| formula | symmetry | case | method | remark | result | expt. |
|---|---|---|---|---|---|---|
| orthorhombic TiTaCoAl₃ | #38 | (010) surface plane, film thickness 7.5 Å | DFT (LDA) | - | DOS within ~0.2 eV of E_F 0.755 states/eV per atom; largest atomic spin magnetic moment 0.001 μB | - |
| HfTiSi4 | F222 | (110) surface, 8.5 Å film | DFT (LDA) | - | DOS within ~0.2 eV of E_F 0.631 states/eV per atom | - |
| tetragonal Ge₂CO₂ | #119 | isolated sheet, 1-layer-thick film | LAK | - | ionization energy 8.0 eV | - |
| cubic V₁₂SnGeSi₂ | #202 | - | PET-OMat-S (machine-learned potential) | - | enthalpy of formation -0.3 eV/atom | - |
| trigonal Zn₃In₂S₆ | #156 | Li incorporated on the Zn sublattice (site 3 of 3), 1 out of 9 | vdW-DF-cx | doubtful: it includes the strain energy of another functional's geometry | ΔE_sub -1.0 eV | - |
| rhombohedral In₂Ga₂PAs₃ | #160 | neutral As vacancy (next to 4 Ga), 32-site supercell, all Δμ = 0 relative to the elemental phases | PET-OMat-S (machine-learned potential) | - | defect formation energy 2.8 eV | - |
| rhombohedral Mg₂Zn₃Te₅ | #160 | (010) surface plane, film thickness 8.7 Å | HSE06+D3(BJ)-ATM | - | E_vac − E_CBM 2.9 eV | - |
| orthorhombic TaNbN₂ | #44 | - | SevenNet-l3i5 (machine-learned potential) | - | shear modulus (VRH average) 188.2 GPa; E_Hill 475.2 GPa; Poisson's ratio from the Hill-averaged bulk and shear moduli 0.263; polycrystalline P-wave velocity 7.175 km/s; shear sound speed (polycrystalline) 4.071 km/s; Debye temperature from elastic wave velocities 605.2 K | - |
| pyrite-type NiAs₂ | - | - | DFT-PBE | - | cell volume per atom 16 Å3/atom | volume = 16.01 Å³/atom (diffraction) |
| GaAl5As4Sb2 | P1 | - | DFT-PBE | - | calculated widest gap in the density of states around E_F 0.822 eV; calculated HOMO-LUMO gap 0.822 eV | - |
| CrB-type CaSi | Cmcm | (001) surface, 9.7 Å film | DFT (r2SCAN) | doubtful | DOS within ~0.2 eV of E_F 0.209 states/eV per atom | - |
| tetragonal In₂GaAs₃ | #119 | (100) surface plane, film thickness 8.4 Å | DFT-PBE | - | ionization energy 4.8 eV | - |
| ZrSnS₂Te₂ | - | isolated sheet | DFT (r2SCAN) | - | DOS within ~0.4 eV of E_F 0.257 states/eV per atom | - |
| orthorhombic Pb₃Hf₃N₈ | #44 | O incorporated on the N sublattice (site 4 of 4), 1 out of 16 | MACE-MPA-0 (machine-learned potential) | - | ΔE_sub -3.5 eV | - |
| monoclinic HfO2 | P21/c | Bi substituting for Hf, 1 in 8 | DFT (LDA) | - | calculated widest gap in the density of states around E_F 3.162 eV; calculated HOMO-LUMO gap 0.000 eV | undoped HfO2 (monoclinic, P21/c): band gap = 5.7 eV |
| rhombohedral CdCl₂ | #166 | neutral interstitial Cl, 48-atom simulation cell | r²SCAN+D3(BJ)-ATM | - | net spin magnetic moment per cell 1 μB; largest atomic spin magnetic moment 0.449 μB | - |
| rhombohedral ZnSiO₃ | #155 | Al incorporated on the Si sublattice, 25% Al substitution | DFT-PBEsol | - | calculated widest gap in the density of states around E_F 3.463 eV; calculated HOMO-LUMO gap 0.000 eV | - |
| KF | - | thin (001)-oriented layer, ~14 Å thick, outermost K replaced by Rb | HSE06@PBE | - | ionization energy 7.2 eV | - |
| cubic CoCu₂ | #225 | - | MACE-MPA-0 (machine-learned potential) | - | cell volume per atom 15 Å3/atom | - |
| monoclinic Ta₅NbN₆ | #8 | neutral Ta vacancy (site 1 of 4), 24-atom simulation cell | DFT-PBE | - | DOS within ~0.4 eV of E_F 0.273 states/eV per atom | - |
| trigonal WMoSSe₃ | #156 | neutral S on the Mo site, 24-atom simulation cell | PBE+D3(BJ) | - | average outward movement of the atoms coordinating the defect site 0.088 angstrom; largest atomic shift in the host crystal 0.130 angstrom | - |
| rhombohedral LuTlAsCl | #160 | isolated sheet, 1-layer-thick film | SevenNet-0+D3(BJ) (machine-learned potential) | - | cleaving energy 0.3 J m-2 | - |
| Ba4In2S5Te2 | P4/mbm | (100) surface, 12.7 Å film | DFT-PBE | - | calculated smallest valence-to-conduction band gap at the same k-point 2.110 eV | - |
| zinc-blende InP | F-43m | - | DFT (r2SCAN) | - | cell volume per atom 26 Å3/atom | volume = 25.41 Å³/atom (diffraction) |